Computed values

[MACE-MPA-0 (machine-learned potential)] BAlNAs (Pmc21): formation energy = -0.45 eV/atom
[revPBE] PdPt2Ni (Pmmm), with the lattice vectors of CoPt2Ni: calculated bandgap = 0.00 eV
[DFT-PBEsol] BiTaO4 (Cmmm): lowest zone-center optical phonon frequency (negative if imaginary) = -89.36 cm-1, mean high-frequency relative permittivity = 6.902
[LDA (VWN)] Co2Ag2Al3 (Cm): DOS near EF (about ±0.2 eV) = 0.500 states/eV per atom
[DFT-PBEsol] Ta5NbRu6 (C2/m), at 4 GPa: calculated bandgap = 0.00 eV
[DFT-PBE] HfGeO4 (P-4m2), with the lattice vectors of HfTiO4: calculated lowest direct bandgap = 0.940 eV
[DFT-PBEsol] K2S3 (Cmc21), -1.5% (001) biaxial strain: unit-cell parameter a = 7.056 Å, lattice parameter b = 9.852 Å, unit cell dimension c = 7.381 Å, density ρ = 2.257 g/cm^3, mean nearest-neighbour distance = 2.501 Å, minimum first-shell coordination distance d_min of K = 3.044 Å [experiment: K2S3 (Cmc21): a = 7.309, b = 9.914, c = 7.473 Å (diffraction, on the paper's own axes); unstrained K2S3 (Cmc21): density = 2.14 g/cm³]
[DFT-PBE] Co2Ru3Si10 (I4/mmm) (remark: doubtful: it includes the strain energy of another functional's geometry): formation energy = -0.34 eV/atom
[DFT (r2SCAN)] VZrN2Cl (F222): V/N = 15.5 A^3/atom
[DFT-PBEsol] ordered Ge0.5Si2.5N4 (I-4), at a pressure of 4 GPa: unit-cell parameter a = 6.467 Å, unit cell dimension c = 6.515 Å, density ρ = 3.962 g/cm^3, mean nearest-neighbour distance = 1.742 Å, minimum first-shell coordination distance d_min of Ge = 1.825 Å, d_max from Ge to its first coordination shell = 1.825 Å
[PET-OMAD-S (machine-learned potential)] CaF2 (Pmc21), applied [100]–[010] shear of +1.12%: elastic strain energy = 0.116 meV/atom, tangential stress = 0.230 GPa
[DFT-PBEsol] ordered Ba0.5Sr0.5TiO3 (P4mm), +3% (001) biaxial strain: unit-cell parameter a = 4.047 Å, unit cell dimension c = 7.740 Å, density ρ = 5.459 g/cm^3, mean nearest-neighbour distance = 2.125 Å, d_max from Sr to its first coordination shell = 2.862 Å, strain component in the direction normal to (001) = -2.576 %
[DFT-PBE] monoclinic InGaO3 (C2/m), at a pressure of 10 GPa (remark: doubtful): mh* (harmonic average over directions) = 2.586 m_e
[GW (G₀W₀@PBE)] SrTiO3 (Amm2): calculated lowest direct bandgap = 4.104 eV [experiment: SrTiO3 (cubic perovskite): smallest direct gap = 3.75 eV (298 K, Gamma-Gamma)]
[CHGNet 0.3.0 (machine-learned potential)] Cs2NaBiF6 (Fm-3m): longitudinal acoustic velocity (polycrystalline average) = 2.777 km s⁻¹, aggregate shear-wave velocity VS = 1.469 km s⁻¹, θD^el = 179.5 K
[DFT-PBEsol] ZrTi3Si4 (Pm): DOS near EF (about ±0.2 eV) = 0.307 states/eV per atom
[vdW-DF-cx] CdMnS2 (Cm): calculated bandgap = 0.55 eV [experiment: Mn0.5Cd0.5S (alloy): optical gap = 2.24 eV (powder, direct-gap plot, (αhν)^2, diffuse reflectance Tauc plot)]
[MACE-MPA-0+D3(BJ) (machine-learned potential)] trigonal K2GeF6, uniaxial [0001] strain of +1%: V/N = 14.5 A^3/atom [experiment: unstrained K2GeF6 (P-3m1): volume = 14.13 Å³/atom (diffraction)]
[HSE06@PBE] Cd5ZnTe6 (R3): calculated lowest direct bandgap = 1.545 eV
[DFT (r2SCAN)] MnTi2SnO6 (R3), +2% (0001) biaxial strain: net magnetic moment μ = 0.50 μ_B/atom
[vdW-DF] TaWO5 (Amm2): DOS near EF (about ±0.2 eV) = 0.463 states/eV per atom
[PBE+U] Sr2VSO6 (P-1): net magnetic moment μ = 0.00 μ_B/atom
[DFT-PBE] MoW2S9 (Cmmm): calculated bandgap = 0.00 eV
[WC] MnAs (P63/mmc): net magnetic moment μ = 1.23 μ_B/atom [experiment: saturation moment per atom = 1.7 μB (NiAs type, extrapolated to 0 K, magnetization)]
[DFT-PBE] Be3MgO4 (I-42m): density ρ = 2.944 g/cm^3, mean nearest-neighbour distance = 1.708 Å, unit-cell parameter a = 4.066 Å, unit cell dimension c = 7.869 Å, average of the 4 shortest interatomic distances from the Mg site = 1.923 Å
[DFT-PBE] ordered In0.5Ga0.5N (Pmn21): calculated bandgap = 0.59 eV [experiment: In0.5Ga0.5N (alloy, wurtzite, P63mc): band gap = 1.75 eV (film, 295 K, optical absorption)]
[PBE+U] Sr4Co3F14 (P-62m): largest local magnetic moment (spin contribution) = 2.770 μB
[DFT-PBE] ordered CuIn0.5Al0.5O2 (C2/m): V/N = 12.4 A^3/atom
[DFT-PBE] Hf2TiS6, sheet, -0.75% biaxial strain in its plane: EA = 5.78 eV
[DFT-PBEsol] tetragonal WO3 (P4/nmm) (remark: doubtful): mean nearest-neighbour distance = 1.837 Å
[DFT-PBE] AgPb3 (P63/mmc): DOS near EF (about ±0.2 eV) = 0.440 states/eV per atom
[DFT-PBE] NiFe (Cm), +2% (001) biaxial strain: net magnetic moment μ = 1.64 μ_B/atom [experiment: unstrained Fe0.5Ni0.5 (alloy, Fm-3m): saturation moment per atom = 1.56 μB (single crystal, 300 K, disordered, volume magnetization)]